## In4GaN5 (space group I4/m)
GGA-PBEsol results
remark: without LO-TO splitting
highest phonon wavenumber at q = 0 (without LO–TO splitting): 528 cm-1

## AuFe4Zr (space group F-43m), ε_biax = -1.5% in the (001) plane, all other strains zero
HSE06 hybrid DFT results
magnetic moment per atom: 1.7 μB per atom

## RbBiTe2 (space group R-3m)
TASK results
computed VBM–CBM gap: 1.9 eV

## SnCaN2 (space group I-42d)
r2SCAN meta-GGA results
frequency of the lowest Γ-point optical mode (negative values denote imaginary frequencies): 155.1 cm-1

## Lu3SeP2 (space group Immm)
r2SCAN meta-GGA results
mean atomic volume: 21 Å3/atom

## SnGe (space group F-43m), -1.5% biaxial strain in the (110) plane
GGA-PBEsol results
density of states N(E) averaged over approximately EF ± 0.2 eV: 0.044 states/eV per atom
E_strain: 4.641 meV/atom
half-trace of the in-plane stress tensor (compression negative): -1.649 GPa

## Li7TaO6 (space group R3), -2.4% biaxial strain in the (0001) plane
r²SCAN+rVV10+SOC results
E_strain: 6.686 meV/atom
half-trace of the in-plane stress tensor (compression negative): -5.109 GPa

## Pd3W (space group I4/mmm), pressure: 5 GPa
EAM (force field) results
remark: without LO-TO splitting
highest phonon wavenumber at q = 0 (without LO–TO splitting): 207 cm-1

## CuYMgAs2 (space group Cm)
MACE-MPA-0 (machine-learned potential) results
mean atomic volume: 21 Å3/atom

## Sn6SiGe5 (space group Cm)
MACE-MPA-0 (machine-learned potential) results
G_VRH: 18.70 GPa
VRH Young's modulus: 49.54 GPa
max. Γ phonon freq. (computed cell): 285.9 cm-1
alloy formation enthalpy from the Imm2 parent compounds SnGe and SnSi: 1.283 meV/atom
Poisson's ratio (Hill): 0.325
empirically estimated Vickers hardness: 2.823 GPa

## GaIn4As5 (space group Imm2)
r2SCAN meta-GGA results
computed VBM–CBM gap: 0.2 eV
observed: In0.8Ga0.2As (alloy, zinc blende, F-43m): band gap 0.52 eV (film, 300 K, photoluminescence)

## InNiPdAl (space group F-43m)
LAK results
density of states N(E) averaged over approximately EF ± 0.2 eV: 0.383 states/eV per atom
Fermi-surface average of vF: 8.772 10⁵ m/s

## Y5SbP4 (space group Immm), +2.25% shear strain between [010] and [001]
OFR2 results
density of states N(E) averaged over approximately EF ± 0.2 eV: 0.113 states/eV per atom

## Sr3SeTe2 (space group P-3m1)
GGA-PBEsol results
orientationally averaged effective hole mass (harmonic average): 0.361 m0
G_VRH: 23.86 GPa
VRH Young's modulus: 59.33 GPa
elastic stiffness coefficient c11: 68.08 GPa
elastic stiffness coefficient c12: 19.87 GPa

## B2NAs (space group Pmn2_1)
r2SCAN meta-GGA results
max. Γ phonon freq. (computed cell): 974.8 cm-1

## AlBN2 (space group R3m), pressure: 6 GPa
HSE06 hybrid DFT results
computed VBM–CBM gap: 4.6 eV

## RbClF2 (space group C2/m), cell parameters taken from CsClF2
WC results
computed minimum direct energy gap: 3.627 eV

## half-Heusler LuNiSb (space group F-43m), at 8 GPa
r2SCAN meta-GGA results
frequency of the lowest Γ-point optical mode (negative values denote imaginary frequencies): 178.1 cm-1
average lattice thermal conductivity at 300 K: 17.56 W/m·K
lattice thermal conductivity (κxx + κyy + κzz)/3 at 300 K with one isotope per element: 17.89 W/m·K
observed: LuNiSb (F-43m) at ambient pressure: thermal conductivity 5.9 W/(m K) (polycrystal, 300 K, less the electrons' part, laser flash)

## Mg4CsPAs2 (space group P4/mmm)
HSE06 hybrid DFT results
mean atomic volume: 26 Å3/atom

## Al5MoSc2 (space group I4mm)
PET-OMat-S (machine-learned potential) results
remark: doubtful: the cell is unstable against strain in DFT
elastic stiffness coefficient c11: 108.6 GPa
elastic stiffness coefficient c12: 113.5 GPa
elastic stiffness coefficient c13: 68.88 GPa
elastic stiffness coefficient c33: 165.7 GPa
elastic stiffness coefficient c44: 10.98 GPa

## Ga2Al2AsBi3 (space group P3m1), on the lattice of Ga2Al2AsSb3
optPBE-vdW results
density of states N(E) averaged over approximately EF ± 0.2 eV: 0.079 states/eV per atom

## ZrRhAs (space group F-43m)
mBEEF results
orientationally averaged effective hole mass (harmonic average): 0.345 m0

## BeMgSi2As4 (space group I-42m)
r2SCAN meta-GGA results
mean atomic volume: 21 Å3/atom

## Au2InSb (space group R-3m)
GGA-PBEsol results
density of states N(E) averaged over approximately EF ± 0.2 eV: 0.435 states/eV per atom
Fermi-surface average of vF: 11.09 10⁵ m/s

## Al2Ga4Sb5As (space group C222)
r2SCAN meta-GGA results
theoretical density: 6.193 g/cm³
mean nearest-neighbor separation: 2.737 Å
lattice constant a: 7.638 Å
b lattice parameter: 22.90 Å
lattice parameter c: 3.117 Å
average distance from Sb to its 6 nearest neighbors: 2.935 Å

## Ti2TaMo3 (space group P3m1)
GGA-PBEsol results
product of resistivity and electron mean free path in the ab plane: 8.171 10⁻¹⁶ Ω m²
bulk resistivity × MFP, c direction: 7.527 10⁻¹⁶ Ω m²
Poisson's ratio (Hill): 0.365
longitudinal acoustic velocity (polycrystalline average): 5.380 km/s
polycrystalline transverse sound velocity: 2.478 km/s
θD from elastic constants: 331.3 K

## Y2ScInN4 (space group P4/mmm), +1.5% biaxial strain in the (001) plane
HSE06 hybrid DFT results
computed VBM–CBM gap: 0.6 eV

## Nb3Mo2N5 (space group P-6m2)
PET-OMat-S (machine-learned potential) results
bulk modulus: 324 GPa

## RhMoZrHf (space group P4mm), pressure: 3 GPa
GGA-PBEsol results
remark: without LO-TO splitting
highest phonon wavenumber at q = 0 (without LO–TO splitting): 220 cm-1

## Y2In3Ga3N8 (space group P3m1)
WC results
computed minimum direct energy gap: 0.496 eV

## FrKI2 (space group R-3m)
r2SCAN meta-GGA results
lattice constant a: 5.268 Å
lattice parameter c: 26.43 Å
theoretical density: 4.046 g/cm³
mean nearest-neighbor separation: 3.681 Å
shortest bond length from K to its first coordination sphere: 3.601 Å
maximum first-shell K–neighbour separation r_max: 3.601 Å

## NaLaOS (space group P4/nmm)
GGA-PBEsol results
mean atomic volume: 19 Å3/atom